{"formula": "Co4MnHf", "sg": "#216", "xc": "r2SCAN", "formation energy [eV/atom]": -0.3}
{"formula": "Au2GeSe2S", "sg": "Cmc21", "xc": "HSE06", "computed least direct gap [eV]": 0.57}
{"formula": "NaKTe", "sg": "#62", "xc": "HSE06", "computed least direct gap [eV]": 2.89}
{"formula": "ordered In0.875Al0.125As", "sg": "#216", "case": "Cd_Al defect", "xc": "the study of a defect (r²SCAN+rVV10, against HSE06's band edges)", "defect's formation energy in mid-gap, under the growth that favours it [eV]": 0.21, "defect's formation energy in mid-gap on its cheapest site, under the growth that favours it [eV]": 0.21}
{"formula": "Mo4AlMg3N8", "sg": "#194", "xc": "r2SCAN", "net magnetic moment [μB/atom]": 0.0}
{"formula": "olivine-type Ca2GeS4", "case": "V_S^0 defect, S-rich", "xc": "r2SCAN", "formation energy [eV]": 2.3}
{"formula": "Au3Pd2Ca", "sg": "#191", "xc": "r2SCAN", "remark": "+2.04 eV and +2.34 eV on other faces", "adsorption energy of OOH by r2SCAN [eV]": 1.95}
{"formula": "benitoite-type BaSi4O9", "xc": "r2SCAN", "electronic permittivity by r2SCAN": 2.75}
{"formula": "Au2LiSi", "sg": "#62", "xc": "r2SCAN", "density [g/cm³]": 10.38, "energy above competing phases [meV/atom]": 24, "cohesive energy [eV/atom]": 3.57, "states at Fermi level [per eV per atom]": 0.22}
{"formula": "TbOBr", "sg": "#129", "xc": "the study of doping limits (r²SCAN+rVV10, against HSE06's band edges)", "n-type doping limit below the conduction-band bottom [eV]": -0.32, "p-type doping limit above the valence-band top [eV]": 0.28}
{"formula": "Lu2Te4O11(101) surface", "sg": "#15", "case": "against: InP", "xc": "r2SCAN", "semilocal ionisation energy [eV]": 5.87, "semilocal electron affinity [eV]": 2.00}
{"formula": "Bi4TiBa4", "sg": "#218", "xc": "HSE06", "computed least direct gap [eV]": 1.36, "computed band gap with spin-orbit coupling [eV]": 0.93}
{"formula": "PaLi3S4", "sg": "#13", "case": "N_S defect", "xc": "the study of a defect (r²SCAN, against HSE06's band edges, with one trapped carrier's self-interaction removed)", "defect's formation energy in mid-gap, under the growth that favours it [eV]": 2.38}
{"formula": "NaCl-type ThN", "case": "V_N^0 defect", "xc": "r2SCAN", "change of the net moment by a vacancy [μB]": 0.00}
{"formula": "InCuGeTe4", "sg": "#82", "xc": "HSE06", "computed least direct gap [eV]": 1.32, "computed band gap with spin-orbit coupling [eV]": 0.78}
{"formula": "Ga4CdSb4S", "sg": "#160", "case": "O_i defect", "xc": "the study of a defect (r²SCAN+rVV10, against HSE06's band edges)", "defect's formation energy in mid-gap, under the growth that favours it [eV]": 1.88, "interstitial's formation energy in mid-gap, from its element [eV]": -1.42}
{"formula": "Cu3Au-type Ir3Hf(111) surface", "xc": "RPA, on RPBE's structures", "adsorption energy of CO in the RPA [eV]": -1.85}
{"formula": "BeZnO2", "sg": "#122", "xc": "derived from HSE06, and from the study of self-trapping (r²SCAN, with the carrier's self-interaction removed), with any spin-orbit correction", "computed band gap, with any spin-orbit shift, less the depth of the self-trapped hole's level [eV]": 3.67}
{"formula": "ThB6", "sg": "#221", "experiment": "density = 6.99 g/cm³ (cubic), cohesive energy = 6.26 eV per atom (cubic, atomization energy from thermochemical data at 298 K)", "xc": "r2SCAN", "density [g/cm³]": 7.11, "energy above competing phases [meV/atom]": -31, "cohesive energy [eV/atom]": 6.68, "states at Fermi level [per eV per atom]": 0.20}
{"formula": "Hf15SiO32", "sg": "P1", "case": "neutral O vacancy, O-rich", "xc": "r2SCAN", "formation energy [eV]": 6.2}
{"formula": "Zr2SbP", "sg": "P63/mmc", "case": "(10-10) surface", "xc": "r2SCAN", "adsorption energy of whole NH3 in r2SCAN [eV]": -1.17}
{"formula": "TcSc3", "sg": "#194", "xc": "r2SCAN", "net magnetic moment [μB/atom]": 0.0}
{"formula": "CoZn2TeO6", "sg": "#15", "case": "V_O^0 defect", "xc": "r²SCAN+U", "change of the net moment by a vacancy [μB]": 0.00}
{"formula": "Ba5P3O12Cl", "sg": "#176", "experiment": "volume = 16.68 Å³/atom (diffraction)", "xc": "HSE06", "volume [Å³/atom]": 17}
{"formula": "Fe2YGe2", "sg": "#139", "xc": "r2SCAN", "mean energy of a set of vacancies [eV]": 1.79}
{"formula": "In5RhMg2", "sg": "#63", "xc": "r2SCAN", "volume [Å³/atom]": 22}
{"formula": "B2 CoFe(210) surface", "sg": "#221", "xc": "r2SCAN", "work function [eV]": 4.3}
{"formula": "IrFeO4", "sg": "#109", "xc": "HSE06", "computed band gap [eV]": 0.5}
{"formula": "BeHgTe2", "sg": "#122", "case": "start: r²SCAN", "xc": "GW (G₀W₀@r²SCAN)", "computed band gap [eV]": 2.1}
{"formula": "double perovskite FeCa2SbO6", "xc": "r²SCAN+U", "computed least direct gap [eV]": 2.55, "computed band gap with spin-orbit coupling [eV]": 2.54}
{"formula": "AlIr3Y2", "sg": "#166", "xc": "r2SCAN", "formation energy [eV/atom]": -1.0}
{"formula": "RuO2", "sg": "#136", "xc": "r2SCAN", "elongation of the equilibrium shape": 1.19, "flatness of the equilibrium shape": 1, "share of the equilibrium shape on its main form of face [%]": 55, "mean surface energy of the equilibrium shape [J/m²]": 1.41, "formation energy of a 5 nm particle [eV per atom]": -1.069, "sphericity of the equilibrium shape": 0.89}